{"compound": "Rh2O3(II)-type Fe2O3", "method": "r²SCAN+U", "formation energy from the elements [eV/atom]": -1.65, "experiment": "Fe2O3 (R-3c): formation enthalpy -824.25 kJ/mol (298.15 K)"}
{"compound": "AgI", "space_group": "No. 225", "system": "(2 2 1) surface", "method": "r²SCAN", "γ_surf [J m-2]": 0.07}
{"compound": "Cu2WO6", "space_group": "Fddd", "method": "r²SCAN", "magnetic moment [Bohr magnetons per atom]": 0.00}
{"compound": "MoRh2Cu", "space_group": "No. 10", "method": "r²SCAN", "formation energy from the elements [eV/atom]": -0.16}
{"compound": "Ca2Fe2TaN5", "space_group": "No. 36", "method": "r²SCAN", "volume [A^3/atom]": 13.8}
{"compound": "AgCrVO4", "space_group": "No. 59", "method": "r²SCAN+U", "theoretical minimum direct band gap [eV]": 0.32}
{"compound": "VNiSi2", "space_group": "No. 58", "method": "r²SCAN", "largest atomic magnetic moment [μ_B]": 1.32, "magnetic polarization J [T]": 0.00, "absolute spin polarisation at the Fermi level [%]": 0.00, "lowest energy among non-FM spin configurations, referenced to FM [meV per magnetic atom]": -16}
{"compound": "La5RuTl2", "space_group": "No. 55", "method": "r²SCAN", "formation energy from the elements [eV/atom]": -0.46}
{"compound": "vacancy-ordered double perovskite Cs2PtI6", "system": "light: sun, lifetime: 1, gap: HSE06, bands: semilocal", "method": "AMSET (on r²SCAN's bands)", "electron drift mobility in the PV cell [cm²/Vs]": 32.4, "μ_h in the photovoltaic cell [cm²/Vs]": 7.4}
{"compound": "MgS2O6F2", "space_group": "No. 147", "method": "r²SCAN+rVV10", "volume [A^3/atom]": 13.0}
{"compound": "1T-TiS2", "method": "rev-vdW-DF2", "volume [A^3/atom]": 18.8, "experiment": "volume 19.14 Å³/atom (diffraction)"}
{"compound": "Hf6Nb2Mn11", "space_group": "No. 187", "method": "r²SCAN", "remark": "the magnetic order is undecided", "magnetic moment [Bohr magnetons per atom]": 0.11}
{"compound": "BiGaO2", "space_group": "P63/mmc", "method": "r²SCAN+rVV10", "mass density [g/cm³]": 9.25, "energy relative to the most stable decomposition products [meV per atom]": 285, "atomisation energy per atom [eV/atom]": 4.17, "total DOS at the Fermi energy [per eV per atom]": 0.15}
{"compound": "MgCrSb", "space_group": "No. 129", "method": "r²SCAN+rVV10", "B_0 [GPa]": 63}
{"compound": "VMn4H5", "space_group": "No. 87", "method": "r²SCAN", "B_0 [GPa]": 120}
{"compound": "Sc2VTe4", "space_group": "No. 8", "method": "r²SCAN+rVV10", "largest atomic magnetic moment [μ_B]": 2.46, "magnetic polarization J [T]": 0.00, "lowest energy among non-FM spin configurations, referenced to FM [meV per magnetic atom]": -25}
{"compound": "Cu3VO3", "space_group": "No. 147", "method": "r²SCAN+U", "formation energy from the elements [eV/atom]": -1.21}
{"compound": "ScIn5Al6O18", "space_group": "No. 26", "method": "HSE", "Young's modulus calculated with HSE06 [GPa]": 302, "shear modulus (HSE06) [GPa]": 119, "volumetric elastic modulus [GPa]": 222}
{"compound": "Cu5Te2F", "space_group": "No. 123", "method": "r²SCAN+rVV10", "volume [A^3/atom]": 15.3}
{"compound": "Ti3Nb5S12", "space_group": "No. 150", "method": "r²SCAN", "remark": "the magnetic order is undecided", "magnetic moment [Bohr magnetons per atom]": 0.08}
{"compound": "Fe9(OH)27·5H2O", "space_group": "No. 1", "method": "r²SCAN+U", "mass density [g/cm³]": 2.76, "energy relative to the most stable decomposition products [meV per atom]": 47}
{"compound": "Ru3Pd", "space_group": "No. 221", "method": "r²SCAN", "mass density [g/cm³]": 12.32, "energy relative to the most stable decomposition products [meV per atom]": 259, "atomisation energy per atom [eV/atom]": 5.49, "total DOS at the Fermi energy [per eV per atom]": 1.21}
{"compound": "Y4InN5", "space_group": "No. 156", "method": "r²SCAN", "largest atomic magnetic moment [μ_B]": 0.24, "magnetic polarization J [T]": 0.01, "absolute spin polarisation at the Fermi level [%]": 61, "lowest energy among non-FM spin configurations, referenced to FM [meV per magnetic atom]": 5}
{"compound": "Co3Rh5", "space_group": "No. 194", "method": "r²SCAN", "shear modulus G [GPa]": 121, "modulus of elasticity [GPa]": 313}
{"compound": "FeInO3", "space_group": "R3m", "method": "r²SCAN+U", "largest atomic magnetic moment [μ_B]": 3.83, "magnetic polarization J [T]": 0.00, "lowest energy among non-FM spin configurations, referenced to FM [meV per magnetic atom]": -198}
{"compound": "VWNi2", "space_group": "No. 11", "system": "no spin", "method": "r²SCAN", "mass density [g/cm³]": 11.71, "atomisation energy per atom [eV/atom]": 5.60, "total DOS at the Fermi energy [per eV per atom]": 0.882}
{"compound": "NiZn2Al", "space_group": "No. 63", "method": "r²SCAN", "magnetic moment [Bohr magnetons per atom]": 0.00}
{"compound": "RaAg2Au4", "space_group": "No. 136", "method": "r²SCAN", "formation energy from the elements [eV/atom]": -0.27}
{"compound": "Cu5MgO8", "space_group": "No. 2", "method": "r²SCAN", "formation energy from the elements [eV/atom]": -0.97}
{"compound": "FeGa2Al", "space_group": "No. 113", "method": "r²SCAN", "formation energy from the elements [eV/atom]": -0.15}
{"compound": "Sr5CaRu3H18", "space_group": "No. 44", "method": "r²SCAN", "mass density [g/cm³]": 4.15, "energy relative to the most stable decomposition products [meV per atom]": 5, "atomisation energy per atom [eV/atom]": 3.36}
{"compound": "RhTiS3", "space_group": "P3", "method": "r²SCAN+rVV10", "mass density [g/cm³]": 4.91, "energy relative to the most stable decomposition products [meV per atom]": 36, "atomisation energy per atom [eV/atom]": 5.13, "total DOS at the Fermi energy [per eV per atom]": 0.45}